GW (G₀W₀@r2SCAN) predicts that KAlTiO4 (space group I-4) has a calculated E$_g$ of 7.31 eV. r²SCAN gives KPt2Be2 (space group I4/mmm) a calculated E$_g$ of 0.00 eV. rev-vdW-DF2 gives Hg$_4$ScF$_5$ (space group Cmmm, No. 65) a calculated E$_g$ of 0.42 eV. DD-r2SCANH with spin-orbit coupling predicts that ZnWO$_4$ (space group P2/c, No. 13) has a calculated E$_g$ of 5.19 eV. GW (G₀W₀@r2SCAN) predicts that NaCaAs (space group P$\bar{6}$2m, No. 189) has a calculated E$_g$ of 2.07 eV. r2SCAN+rVV10 predicts that Pa5Sb4 (space group P63/mcm) has a calculated E$_g$ of 0.00 eV. In experiments on SbSI (Pnma), the optical gap is 1.95 eV (paraelectric, 300 K, optical absorption edge). HSE06+D3 gives SbSI (space group Pnma, No. 62) a calculated E$_g$ of 2.19 eV. HSE06 gives K2HfF6 (space group P-3) a calculated E$_g$ of 9.55 eV. In the lab, CuGaS2 (chalcopyrite, I-42d) shows a band gap of 2.4 eV. HSE06 predicts that CuAu-ordered CuGaS2 (space group P-4m2) (no spin) has a calculated E$_g$ of 1.74 eV. r2SCAN+rVV10 predicts that NiHfS$_2$ (space group P3m1, No. 156) has a calculated E$_g$ of 0.11 eV. HSE06 predicts that LiICl2 (space group R-3m) has a calculated E$_g$ of 1.79 eV. r²SCAN gives Cs$_2$Ni$_3$Se$_4$ (space group Fmmm, No. 69) a calculated E$_g$ of 0.85 eV. r²SCAN predicts that LaLuAu4Cd2 (space group P4/mmm) has a calculated E$_g$ of 0.00 eV. G0W0 with spin-orbit coupling predicts that Sr$_8$H$_8$I$_5$Br$_3$ (space group Pm, No. 6) has a calculated E$_g$ of 5.33 eV. When LaWN3 (R3c) is measured, the band gap is 1.2 eV (powder). r²SCAN gives LaWN$_3$ (space group Pna2$_1$, No. 33) a calculated E$_g$ of 0.92 eV. HSE06 predicts that In$_3$SCl (space group R3c, No. 161) has a calculated E$_g$ of 1.16 eV. GW (G₀W₀@r2SCAN) gives HfPtSi (space group F$\bar{4}$3m, No. 216) a calculated E$_g$ of 1.58 eV. HSE06 gives LiGeBr$_3$ (space group P1, No. 1) a calculated E$_g$ of 3.02 eV. HSE06 gives TlReO4 (space group Pnma) a calculated E$_g$ of 4.28 eV. HSE06 predicts that LiNbSi$_2$O$_7$·3H$_2$O (space group P1, No. 1) has a calculated E$_g$ of 5.41 eV. HSE06 gives Rb$_6$ZnS$_4$ (space group P6$_3$mc, No. 186) a calculated E$_g$ of 2.75 eV. HSE06 predicts that Cs$_2$Na$_3$TaO$_5$ (space group C2/c, No. 15) has a calculated E$_g$ of 4.93 eV. HSE06 predicts that SbOCl (space group C2/m, No. 12) has a calculated E$_g$ of 3.63 eV. HSE06 predicts that KScTe$_2$ (space group R3m, No. 160) has a calculated E$_g$ of 1.61 eV. HSE06 gives KZnPS$_4$ (space group I$\bar{4}$, No. 82) a calculated E$_g$ of 3.70 eV. HSE06 gives GaGe$_3$As (space group R$\bar{3}$m, No. 166) a calculated E$_g$ of 0.85 eV. HSE06 predicts that LiSCN (space group Pnma, No. 62) has a calculated E$_g$ of 4.57 eV. HSE06 predicts that Na$_4$Li$_3$Mo$_3$O$_{12}$Cl (space group P$\bar{4}$3n, No. 218) has a calculated E$_g$ of 6.22 eV. r2SCAN+rVV10 gives Ti2O3(CNO)2 (space group C2/m) a calculated E$_g$ of 2.31 eV. HSE06 gives RbIrTe$_2$ (space group R$\bar{3}$m, No. 166) a calculated E$_g$ of 1.58 eV. HSE06 gives PbTiOF$_4$ (space group C2, No. 5) a calculated E$_g$ of 5.19 eV. HSE06 gives CrVO4-type TiPO$_4$ a calculated E$_g$ of 3.17 eV.